Formula	Symmetry	Case	expt.	Functional	V/N [Å^3/atom]
HfSiGe2	R3m, No. 160	-	-	PBEsol	24.3
CsSbP2O8	P-3, No. 147	-	volume 15.50 Å³/atom (293 K, diffraction)	MACE-MPA-0 (machine-learned potential)	16.3
BN	P63/mmc, No. 194	+3.6% biaxial strain in the (0001) plane	unstrained BN (P63/mmc): volume 9.04 Å³/atom (diffraction)	rVV10	9.9
BaTiS3	P3m1	-	BaTiS3 (P63/mmc): volume 22.92 Å³/atom (diffraction)	optB88-vdW	24.2